Benchmark for Na2NbF6 (P42/mnm)

### Volume
| source | value | notes |
|---|---|---|
| experiment | 14.51 Å³/atom | diffraction |
| DFT (PBE) | 15.22 Å³/atom | calculated |
| r2SCAN meta-GGA | 14.26 Å³/atom | calculated |

### Lattice constant a
| source | value | notes |
|---|---|---|
| experiment | 5.042 Å | diffraction |
| r2SCAN meta-GGA | 5.004 Å | calculated |

### Lattice constant c
| source | value | notes |
|---|---|---|
| experiment | 10.277 Å | trirutile, powder |
| r2SCAN meta-GGA | 10.23 Å | calculated |